First-principles data

## Ti2WCu (Fm-3m)
HSE06 results
atomic volume: 15 Å³ per atom

## cubic Sr₃CaO₄ (Pm3̄m, cubic), +1% strain applied along the [001] axis
r2SCAN results
atomic volume: 17 Å³ per atom

## ZrCuAg2 (I-4m2)
EAM (force field) results
atomic volume: 17 Å³ per atom

## YScSbAsO8 (I-4m2)
MACE-MPA-0 (machine-learned potential) results
atomic volume: 14 Å³ per atom

## BaSrCaFeO5 (Imm2), at 2 GPa
r2SCAN results
remark: doubtful
atomic volume: 14 Å³ per atom

## cubic double perovskite Ba₂ZnWO₆, (110) plane strained biaxially by +3.6%
BEEF-vdW results
atomic volume: 15 Å³ per atom
observed: unstrained Ba2ZnWO6 (Fm-3m): volume 13.37 Å³/atom (diffraction)

## tetragonal Pd₂GaSi (P4/mmm, tetragonal)
PBEsol results
atomic volume: 14 Å³ per atom

## trigonal HfSeTe (P3m1, trigonal), (0001) plane strained biaxially by +3%
optB88-vdW results
atomic volume: 30 Å³ per atom

## rhombohedral Ga₃Al₂AsSb₄ (R3m, rhombohedral)
LDA results
atomic volume: 27 Å³ per atom

## cubic CoN (F4̄3m, cubic), -1.5% strain applied along the [110] axis
HSE06 results
atomic volume: 9 Å³ per atom

## Au6LiAg (Cmmm), +0.75% uniaxial strain along [010]
PBEsol results
atomic volume: 16 Å³ per atom

## triclinic NaAuHPS₄ (P1, triclinic)
r2SCAN results
atomic volume: 23 Å³ per atom

## monoclinic Ga₂Al₂As₃Sb (C2, monoclinic), (001) plane strained biaxially by -2%
mBEEF results
atomic volume: 24 Å³ per atom

## KLi2As (Pmmn)
rSCAN results
atomic volume: 23 Å³ per atom

## SrZnPd2Ga (I-4m2)
rVV10 results
atomic volume: 21 Å³ per atom

## rhombohedral HgSc₄As₄Se (R3m, rhombohedral), -1.5% strain applied along the [112̄0] axis
PBEsol results
atomic volume: 28 Å³ per atom

## hexagonal diamond Si, (0001) plane strained biaxially by +1.5%
LDA results
atomic volume: 20 Å³ per atom
observed: unstrained Si (Fd-3m): volume 20.02 Å³/atom (298 K, diffraction)

## trigonal Pt₃Au₂Cu (P3̄m1, trigonal), -0.5% strain applied along the [11̄00] axis
EAM (force field) results
atomic volume: 15 Å³ per atom

## monoclinic LaAgSe₂ (P2/m, monoclinic)
r2SCAN results
atomic volume: 29 Å³ per atom

## cubic IrPTe (P2₁3, cubic)
r2SCAN+D3(BJ)-ATM results
atomic volume: 18 Å³ per atom

## cubic WNi₃ (Pm3̄n, cubic)
MS1 results
atomic volume: 12 Å³ per atom

## BiSbGeO5 (Cm), +1.6% uniaxial strain along [001]
r2SCAN results
atomic volume: 15 Å³ per atom

## tetragonal Hf₂Ge₂SeS (P4mm, tetragonal)
HISS results
atomic volume: 18 Å³ per atom

## ScInGa2N4 (P3m1)
r2SCAN results
atomic volume: 13 Å³ per atom

## monoclinic Lu₂Se₃ (P2₁/m, monoclinic)
HSE06 results
atomic volume: 25 Å³ per atom

## monoclinic SrBi₂O₄ (C2/m, monoclinic)
PET-OMAD-S+D3(BJ) (machine-learned potential) results
atomic volume: 16 Å³ per atom

## orthorhombic WSnO₄, (100) plane strained biaxially by +0.75%
PET-OMAD-S (machine-learned potential) results
atomic volume: 14 Å³ per atom
observed: unstrained WSnO4 (Pnna): volume 13.65 Å³/atom (diffraction)

## Cs2Na2OI2 (I4/mmm)
r2SCAN results
atomic volume: 35 Å³ per atom

## 1T-PtTe₂, +0.5% strain applied along the [112̄0] axis
LDA results
atomic volume: 24 Å³ per atom
observed: unstrained PtTe2 (P-3m1): volume 24.43 Å³/atom (diffraction)

## trigonal GaAlBP₃ (P3m1, trigonal), P = 8 GPa
r2SCAN results
atomic volume: 16 Å³ per atom

## tetragonal Li₃PO₄ (I4̄2m, tetragonal)
r2SCAN results
atomic volume: 10 Å³ per atom
observed: Li3PO4 (Pnma): volume 9.85 Å³/atom (diffraction)

## orthorhombic Ca₃SiO (Imma, orthorhombic), (001) plane strained biaxially by +2%
r2SCAN+D3(BJ) results
atomic volume: 21 Å³ per atom
observed: unstrained Ca3SiO (Pnma): volume 20.98 Å³/atom (diffraction)